At the DFT (PBEsol) level, Mg2Si in Fm-3m (+1.2% uniaxial strain along [111]) (remark: doubtful: the gap is so narrow that the bands may be crossed or inverted) shows a theoretical energy gap of 0.08 eV. Experimentally, unstrained Mg2Si (Fm-3m) has a band gap of 0.77 eV (extrapolated to 0 K). At the GW (G₀W₀@PBE) level, rock-salt CaS in Fm-3m (+2% uniaxial strain along [001], other dimensions held) shows a theoretical energy gap of 4.14 eV. When unstrained CaS (NaCl structure, Fm-3m) is measured, the band gap is 4.43 eV (2 K, indirect, X-Gamma). According to DFT (PBE), ScInN2 in P3m1 has a theoretical energy gap of 1.53 eV. At the HSE06@PBE level, 2H-SiGe (-1.6% biaxial strain in the (0001) plane) shows a theoretical energy gap of 0.91 eV. Experiment gives Si0.5Ge0.5 (alloy, amorphous) an optical gap of 1.43 eV (film, hydrogenated a-Si,Ge:H, about 50 at.% Ge, magnetron sputtered, Tauc plot). At the HSE06@PBE level, wurtzite magnesium telluride in P6_3mc, hexagonal shows a theoretical energy gap of 3.28 eV. Experimentally, MgTe (P63mc) has a band gap of 3.49 eV (β, wurtzite, direct). At the optB86b-vdW level, 2H-tin disulfide in P-3m1, trigonal (+1% biaxial strain in the (0001) plane) shows a theoretical energy gap of 1.10 eV. In experiments on unstrained SnS2 (hexagonal, P-3m1), the band gap is 2.3 eV. According to AM05, PdMg in P4/mmm, tetragonal (remark: doubtful: it relaxed to a cell whose proportions differ from the given one's by over 8%) has a theoretical energy gap of 0.00 eV. According to DFT-LDA, rock-salt NbC in Fm-3m (+1.5% uniaxial strain along [001], other dimensions held) has a theoretical energy gap of 0.00 eV. Experimentally, unstrained NbC (Fm-3m) has a band gap of 0 eV (a metal, no gap). At the DFT (PBEsol) level, zinc-blende boron nitride (-1.5% biaxial strain in the (001) plane) shows a theoretical energy gap of 4.11 eV. In experiments on unstrained BN (zincblende, F-43m), the band gap is 6.2 eV (298 K). At the DFT (PBE) level, CaAl2Si2-type BaCd2As2 in P-3m1 shows a theoretical energy gap of 0.38 eV. As measured, BaCd2As2 (P-3m1) has a band gap of 0.4 eV (CaAl2Si2-type trigonal, ceramic, four-probe electrical resistivity versus temperature). According to HSE06@PBE, alpha-lithium gallate has a theoretical energy gap of 5.75 eV. Experiment gives LiGaO2 (Pna21) a band gap of 5.6 eV (powder, optical band gap). According to DFT-LDA, NiAs-type SnCu (-2% uniaxial strain along [0001]) has a theoretical energy gap of 0.00 eV. At the HSE06 hybrid DFT level, tungsten diarsenide in C2/m, monoclinic shows a theoretical energy gap of 0.00 eV. According to DFT-LDA, B2 PdCu in Pm-3m, cubic (+3% biaxial strain in the (110) plane) has a theoretical energy gap of 0.00 eV. In experiments on unstrained PdCu (Pm-3m), the band gap is 0 eV (metallic, no gap). According to HSEsol, sulvanite copper niobium selenide has a theoretical energy gap of 2.17 eV. Experiment gives Cu3NbSe4 (P-43m) a band gap of 2.13 eV (optical). At the GW (G₀W₀@PBE) level, Ga2AlN3 in I-4m2, tetragonal (on the lattice of In2AlN3) shows a theoretical energy gap of 1.87 eV. Experiment gives Ga2AlN3 (alloy, P63mc) a band gap of 4.09 eV (film, photoluminescence peak). According to DFT (PBE), InAl2N3 in I-4m2, tetragonal has a theoretical energy gap of 1.77 eV. According to WC, A15 Ta3Sn has a theoretical energy gap of 0.00 eV. Measurements on it find a band gap of 0 eV (A15, a metal, no gap). At the r2SCAN meta-GGA level, molybdenum (at 5 GPa) shows a theoretical energy gap of 0.00 eV. In experiments on Mo (Im-3m) at ambient pressure, the band gap is 0 eV (a metal, no gap). According to PBE0@PBE, rhombohedral germanium telluride (-1% biaxial strain in the (0001) plane) has a theoretical energy gap of 1.19 eV. Experiment gives unstrained GeTe (R3m) an optical gap of 0.8 eV (crystalline, approximate absorption edge, probably Burstein-shifted above the true gap). At the PBE+D3 level, CaGeO3 in R-3c shows a theoretical energy gap of 3.04 eV. At the PBE+SOC level, Ti2Ga in P6_3/mmc, hexagonal (-4.5% biaxial strain in the (0001) plane, other dimensions held) shows a theoretical energy gap of 0.00 eV. At the AM05 level, PtS in P42/mmc (-2% biaxial strain in the (001) plane) shows a theoretical energy gap of 0.24 eV. When unstrained PtS (P42/mmc) is measured, the band gap is 1.4 eV (powder, diffuse reflectance). According to HSE06 hybrid DFT, ScAlN2 in R-3m, rhombohedral (-0.8% biaxial strain in the (0001) plane) has a theoretical energy gap of 1.91 eV.